Formula; Symmetry; Case; Functional; Remark; Result; experimental value
KAlSbH; R3m; +2% biaxial strain in the (0001) plane; r²SCAN; -; "lattice parameter along the a axis 4.447 Å; lattice parameter c 18.91 Å; mass per unit volume 2.906 g/cm³; mean nearest-neighbour (NN) spacing 2.210 Å; minimum first-shell distance around K 2.817 Å; maximum first-shell K–neighbour separation r_max 2.817 Å"; -
SrMoSe4; I4_1/a; -; r²SCAN; -; "lattice parameter along the a axis 6.611 Å; lattice parameter c 16.48 Å; mass per unit volume 4.605 g/cm³; mean nearest-neighbour (NN) spacing 2.467 Å"; -
GaNbO4; I-4; +2% uniaxial strain along [110]; GGA-PBEsol; -; "lattice parameter along the a axis 5.998 Å; lattice parameter c 8.359 Å; mass per unit volume 2.504 g/cm³; mean nearest-neighbour (NN) spacing 1.824 Å; minimum first-shell distance around O 1.823 Å; maximum first-shell O–neighbour separation r_max 1.833 Å"; -
HfRuI6; P-31m; +0.75% biaxial strain in the (0001) plane; HSE06+D3; -; "lattice parameter along the a axis 7.412 Å; lattice parameter c 6.464 Å; mass per unit volume 5.620 g/cm³; mean nearest-neighbour (NN) spacing 2.727 Å; minimum first-shell distance around Ru 2.714 Å; maximum first-shell Ru–neighbour separation r_max 2.714 Å"; -
AlB2-type MnB2; P6/mmm; -; r²SCAN; -; "lattice parameter along the a axis 3.005 Å; lattice parameter c 3.020 Å; mass per unit volume 5.381 g/cm³; mean nearest-neighbour (NN) spacing 1.923 Å; minimum first-shell distance around Mn 2.300 Å; maximum first-shell Mn–neighbour separation r_max 2.300 Å"; a = 3.009, c = 3.037 Å (hexagonal), density 5.3 g/cm³ (hexagonal, 298 K)
CdAl4P4Te; R3m; -2% uniaxial strain along [11-20]; r²SCAN; -; "lattice parameter along the a axis 3.962 Å; lattice parameter c 50.44 Å; mass per unit volume 3.475 g/cm³; mean nearest-neighbour (NN) spacing 2.417 Å; minimum first-shell distance around P 2.384 Å; maximum first-shell P–neighbour separation r_max 2.483 Å"; -
B2 CoAl; Pm-3m; -; r²SCAN; -; "lattice parameter along the a axis 2.823 Å; mass per unit volume 6.340 g/cm³; mean nearest-neighbour (NN) spacing 2.445 Å; minimum first-shell distance around Al 2.445 Å; maximum first-shell Al–neighbour separation r_max 2.445 Å"; a = 2.85 Å (CsCl type), density 6.14 g/cm³ (B2, from lattice parameters)
AlNbO4; Cmmm; +3% uniaxial strain along [100]; HSE06; -; "lattice parameter along the a axis 6.547 Å; cell length b 6.489 Å; lattice parameter c 2.963 Å; mass per unit volume 4.851 g/cm³; mean nearest-neighbour (NN) spacing 1.953 Å; minimum first-shell distance around Nb 1.969 Å"; -
LiNbO3-type MgTiO3; R3c; +2% uniaxial strain along [11-20]; r²SCAN; -; "lattice parameter along the a axis 5.071 Å; lattice parameter c 13.68 Å; mass per unit volume 3.881 g/cm³; mean nearest-neighbour (NN) spacing 1.890 Å; minimum first-shell distance around Mg 2.047 Å; maximum first-shell Mg–neighbour separation r_max 2.166 Å"; "MgTiO3 (LiNbO3-type, R3c): a = 5.077, c = 13.716 Å (quenched from 21 GPa and 1600 °C, measured at ambient pressure, powder X-ray diffraction); unstrained MgTiO3 (geikielite, rhombohedral, R-3): density 3.896 g/cm³ (X-ray)"
HgBiSbF8; Cm; -; r²SCAN; doubtful: two programs disagree under PBEsol; lattice parameter along the a axis 10.56 Å; -
TiIrCoGe; I-4m2; +1% uniaxial strain along [001]; r²SCAN; -; "lattice parameter along the a axis 3.861 Å; lattice parameter c 7.160 Å; mass per unit volume 11.57 g/cm³; mean nearest-neighbour (NN) spacing 2.633 Å; minimum first-shell distance around Ti 2.633 Å; maximum first-shell Ti–neighbour separation r_max 2.730 Å"; -
Ca3SiO; Imma; -1% biaxial strain in the (001) plane; HSE06; -; "lattice parameter along the a axis 6.579 Å; cell length b 9.306 Å; lattice parameter c 6.700 Å; mass per unit volume 2.661 g/cm³; mean nearest-neighbour (NN) spacing 2.495 Å; minimum first-shell distance around Ca 2.340 Å"; Ca3SiO (Imma): a = 6.668, b = 9.43, c = 6.668 Å (single crystal, 295 K, single-crystal XRD, on the paper's own axes)
Ga2PSb; R3m; -; r²SCAN; -; "lattice parameter along the a axis 4.101 Å; lattice parameter c 40.22 Å; mass per unit volume 4.968 g/cm³; mean nearest-neighbour (NN) spacing 2.453 Å"; -
Y2CS; R3m; -; r²SCAN; -; "lattice parameter along the a axis 3.681 Å; lattice parameter c 19.60 Å; mass per unit volume 4.807 g/cm³; mean nearest-neighbour (NN) spacing 2.597 Å; minimum first-shell distance around S 2.839 Å; maximum first-shell S–neighbour separation r_max 2.878 Å"; -
SnSi3; Pmmn; -4.5% uniaxial strain along [010]; r²SCAN; -; "lattice parameter along the a axis 4.040 Å; cell length b 7.718 Å; lattice parameter c 5.837 Å; mass per unit volume 3.703 g/cm³; mean nearest-neighbour (NN) spacing 2.374 Å; minimum first-shell distance around Sn 2.556 Å"; -
YScO3; Imma; -; HSE06; -; "lattice parameter along the a axis 5.601 Å; cell length b 8.108 Å; lattice parameter c 5.488 Å; mass per unit volume 4.847 g/cm³; mean nearest-neighbour (NN) spacing 2.106 Å"; YScO3 (perovskite, Pnma): density 4.931 g/cm³ (from unit-cell volume)
ScInAlN3; P3m1; +1% biaxial strain in the (0001) plane; r²SCAN; -; "lattice parameter along the a axis 3.160 Å; lattice parameter c 7.614 Å; mass per unit volume 5.768 g/cm³; mean nearest-neighbour (NN) spacing 2.190 Å; minimum first-shell distance around In 2.286 Å; maximum first-shell In–neighbour separation r_max 2.322 Å"; -
K2BeGeTe4; I-4; +1% biaxial strain in the (001) plane; r²SCAN; -; "lattice parameter along the a axis 7.832 Å; lattice parameter c 8.893 Å; mass per unit volume 4.080 g/cm³; mean nearest-neighbour (NN) spacing 2.755 Å; minimum first-shell distance around Te 2.461 Å; maximum first-shell Te–neighbour separation r_max 2.625 Å"; -
Nb5Ru; P4/mmm; -; r²SCAN; -; "lattice parameter along the a axis 3.239 Å; lattice parameter c 9.834 Å; mass per unit volume 9.101 g/cm³; mean nearest-neighbour (NN) spacing 2.804 Å"; -
cubic GaN; -; -; r²SCAN; -; "lattice parameter along the a axis 4.498 Å; mass per unit volume 6.112 g/cm³; mean nearest-neighbour (NN) spacing 1.948 Å; minimum first-shell distance around Ga 1.948 Å; maximum first-shell Ga–neighbour separation r_max 1.948 Å"; a = 4.5 Å (zincblende, 298 K), density 6.095 g/cm³ (zincblende)
CaZr2Ir2; I4/mmm; -; r²SCAN; -; "lattice parameter along the a axis 4.510 Å; lattice parameter c 11.02 Å; mass per unit volume 8.992 g/cm³; mean nearest-neighbour (NN) spacing 2.789 Å"; -
Sr6Bi3IBr2; C2/m; -; HSE06; -; "lattice parameter along the a axis 8.463 Å; cell length b 14.65 Å; lattice parameter c 8.145 Å; mass per unit volume 5.047 g/cm³; mean nearest-neighbour (NN) spacing 3.332 Å; angle between the a and c axes of the conventional cell 110.3 deg"; -
PbSi4C; Imm2; -1.2% uniaxial strain along [010]; r²SCAN; doubtful: the k-mesh, or the interpolation on it, may be too coarse; "lattice parameter along the a axis 3.471 Å; lattice parameter c 17.23 Å; minimum first-shell distance around C 1.964 Å; maximum first-shell C–neighbour separation r_max 1.964 Å"; -
BaCaF2; R-3m; -; r²SCAN; -; "lattice parameter along the a axis 4.392 Å; lattice parameter c 18.90 Å; mass per unit volume 3.397 g/cm³; mean nearest-neighbour (NN) spacing 2.358 Å; minimum first-shell distance around Ca 2.247 Å; maximum first-shell Ca–neighbour separation r_max 2.247 Å"; -
Gd3AlC; Pm-3m; -; GGA-PBEsol; -; "lattice parameter along the a axis 4.873 Å; mass per unit volume 7.331 g/cm³; mean nearest-neighbour (NN) spacing 2.638 Å; minimum first-shell distance around Gd 2.436 Å; maximum first-shell Gd–neighbour separation r_max 2.436 Å"; -
NiCoS2; P-4m2; -; rVV10; -; "lattice parameter along the a axis 3.689 Å; lattice parameter c 4.898 Å; mass per unit volume 4.529 g/cm³; mean nearest-neighbour (NN) spacing 2.232 Å; minimum first-shell distance around S 2.232 Å; maximum first-shell S–neighbour separation r_max 2.232 Å"; -
1T-PdSe2; P-3m1; -2% uniaxial strain along [0001]; r²SCAN; -; "lattice parameter along the a axis 3.771 Å; lattice parameter c 4.929 Å; mass per unit volume 7.232 g/cm³; mean nearest-neighbour (NN) spacing 2.529 Å; minimum first-shell distance around Pd 2.529 Å; maximum first-shell Pd–neighbour separation r_max 2.529 Å"; unstrained PdSe2 (distorted pyrite-type orthorhombic, Pbca): density 6.77 g/cm³
RhAl3S6; R-3; +1.6% uniaxial strain along [0001]; r²SCAN; -; "lattice parameter along the a axis 5.987 Å; lattice parameter c 17.09 Å; mass per unit volume 3.533 g/cm³; mean nearest-neighbour (NN) spacing 2.386 Å; minimum first-shell distance around S 2.381 Å; maximum first-shell S–neighbour separation r_max 2.442 Å"; -
NbMoPtAl5; Pmm2; -; r²SCAN; -; "lattice parameter along the a axis 3.694 Å; cell length b 3.788 Å; lattice parameter c 8.748 Å; mass per unit volume 7.038 g/cm³; mean nearest-neighbour (NN) spacing 2.654 Å"; -
LaCoPoO6; P312; -; HSE06; -; "lattice parameter along the a axis 5.159 Å; lattice parameter c 5.264 Å; mass per unit volume 6.881 g/cm³; mean nearest-neighbour (NN) spacing 1.982 Å"; -
Mg5ZnO6; R32; -1% biaxial strain in the (0001) plane; r²SCAN; -; "lattice parameter along the a axis 5.959 Å; lattice parameter c 12.72 Å; mass per unit volume 3.603 g/cm³; mean nearest-neighbour (NN) spacing 1.985 Å; minimum first-shell distance around Mg 1.982 Å; maximum first-shell Mg–neighbour separation r_max 2.120 Å"; -
SnSi6C; P3m1; -; r²SCAN; -; "lattice parameter along the a axis 3.751 Å; lattice parameter c 12.63 Å; mass per unit volume 3.229 g/cm³; mean nearest-neighbour (NN) spacing 2.281 Å"; -